DFT results

PBE+D3(BJ) gives ordered Sn0.5Ge0.5F4 (C2/m) (under uniaxial strain of -1% in the [010] direction) a volume per atom of 13 Å3/atom.
MACE-MPA-0 (machine-learned potential) gives SnAl2GeO6 (R3) a volume per atom of 11 Å3/atom.
GGA-PBEsol gives a 2D form of Bi1 S3 Sb1 (+1.6% equibiaxial in-plane strain) (remark: doubtful) a VBM depth below vacuum of 6.1 eV.
PBE+D3(BJ) predicts that Al1 Cl3 (C2/m) (-2% equibiaxial strain in (001)) has a lowest optical-branch frequency at the BZ center (negative for an imaginary mode) of 118.9 cm⁻¹ and an orientationally averaged electronic relative permittivity εr,∞ of 3.170.
GGA-PBE gives Ni1 Ru1 Si4 (R-3m) an a-axis lattice constant of 3.901 angstrom, a unit-cell edge length c of 19.54 angstrom, a volumetric mass density of 5.266 g/cm^3 and an average nearest-neighbor distance of 2.375 angstrom.
WC predicts that ordered MoS1.5Se0.5 (P3m1) has a direction-averaged hole mass mh (harmonic mean) of 0.778 m_0.
GGA-PBE predicts that Mn2AlB2 MAB phase (Cmmm) (-2.4% uniaxial strain along [100]) has a density of states N(E) averaged over approximately EF ± 0.2 eV of 0.480 states/eV per atom, a near-EF spin polarization of 42.04 %, a maximum local spin moment of 0.439 μ_B, a strain energy per atom of 5.640 meV atom⁻¹ and a uniaxial stress (+ tensile, − compressive) of -8.579 GPa. When unstrained Mn2AlB2 (Cmmm) is measured, the ordered moment is 0.71 μB (for Mn, 1.6 K, neutron powder diffraction).
GW (G₀W₀@PBE) gives Sb1 Sc1 Se2 Te1 (R3m) a theoretical min. direct gap of 1.096 eV.
GGA-PBEsol predicts that VCoSi (F-43m) has a volume per atom of 13 Å3/atom. When VCoSi (Pnma) is measured, the volume is 12.23 Å³/atom (293 K, diffraction).
DFT-LDA predicts that Cd3 Ge1 O6 Zn2 (P3m1) has a density of states N(E) averaged over approximately EF ± 0.4 eV of 0.069 states/eV per atom.
optB88-vdW gives Al2 Li1 Pd1 (Fm-3m) a density of states N(E) averaged over approximately EF ± 0.2 eV of 0.226 states/eV per atom and an avg. Fermi velocity vF of 10.73 10⁵ m/s.
GGA-PBEsol predicts that Al1 Cl6 Cs2 Cu1 (P-3m1) has a formation energy from the elements of -1.6 eV atom⁻¹.
r²SCAN predicts that C2 Ge1 Pb3 (P3m1) (at a pressure of 3 GPa) has a volume per atom of 22 Å3/atom.
rev-vdW-DF2 predicts that ZrH4 (C2/c) has a formation energy from the elements of 0.6 eV atom⁻¹.
LAK predicts that Zn2PbBi (Pm) has a theoretical band gap of 0.0 eV.
GGA-PBE gives Al2 La1 Lu1 O6 (P4/mmm) a formation energy from the elements of -3.1 eV atom⁻¹.
HSE06@PBE predicts that a 2D form of Hf3 Se5 Te1 (uniaxial strain of +1.6% parallel to the shortest primitive vector) has a VBM depth below vacuum of 5.7 eV.
optB88-vdW predicts that Mo1 Re1 Se4 (P-6m2) (at a pressure of 2 GPa) has a density of states N(E) averaged over approximately EF ± 0.2 eV of 0.656 states/eV per atom.
GGA-PBE gives Al3 Ga2 In1 N6 (P3m1) (-0.8% equibiaxial strain in (10-10)) a strain energy per atom of 1.683 meV atom⁻¹ and a mean in-plane stress σ∥ (positive = tensile) of -2.885 GPa.
rev-vdW-DF2 gives RuAsSb (Pmn21) (remark: without LO-TO splitting) a highest Γ-point phonon frequency of 275 cm⁻¹.
GGA-PBEsol gives B2 Fe3 Ni1 (Fmm2) a volume per atom of 9 Å3/atom.
revTPSS predicts that CaCu5-type LaCu5 has a formation energy from the elements of -0.1 eV atom⁻¹. Experiment gives LaCu5 (P6/mmm) a formation enthalpy of -75.7 kJ/mol, or -0.131 eV/atom (298 K).
GGA-PBE gives alpha-quartz SiO2 (P3_121) (+1% equibiaxial strain in (11-20)) a volume per atom of 14 Å3/atom. As measured, unstrained SiO2 (P3121) has a volume of 12.58 Å³/atom (diffraction).
GGA-PBEsol predicts that Se1 Te2 Zn3 (P3m1) (-1% equibiaxial strain in (0001)) has a volume per atom of 26 Å3/atom.
PBE+D3(BJ) gives CrB-type CaSi (Cmcm) (remark: doubtful) an avg. Fermi velocity vF of 3.744 10⁵ m/s.
GGA-PBEsol gives CoZrN2Cl (F222) (+3.6% biaxial strain in the (001) plane) (remark: doubtful) a strain energy per atom of 13.47 meV atom⁻¹.
GGA-PBEsol gives Ta3Nb2C5 (Cm) (+1.5% uniaxial strain along [001]) a density of states N(E) averaged over approximately EF ± 0.2 eV of 0.813 states/eV per atom, a strain energy per atom of 1.996 meV atom⁻¹ and a uniaxial stress (+ tensile, − compressive) of 3.736 GPa.
PET-MAD-S 1.6 (machine-learned potential) gives As1 Ba1 Ni2 P1 (I4mm) a volume per atom of 19 Å3/atom.
PBE+U gives LiSbVO4 (P4322) an a-axis lattice constant of 6.518 angstrom and a unit-cell edge length c of 8.635 angstrom.
GGA-PBE gives Pb4Zn2SeTe5 (Pm) (-2.4% biaxial strain in the (010) plane, other dimensions held) (remark: doubtful) a direction-averaged hole mass mh (harmonic mean) of 0.279 m_0.
DFT-LDA gives ordered InP0.5As0.5 (R3m) (-3% equibiaxial strain in (0001)) a theoretical band gap of 0.0 eV.
GGA-PBE predicts that c-BP has a volume per atom of 12 Å3/atom. In the lab, it shows a volume of 11.77 Å³/atom (diffraction).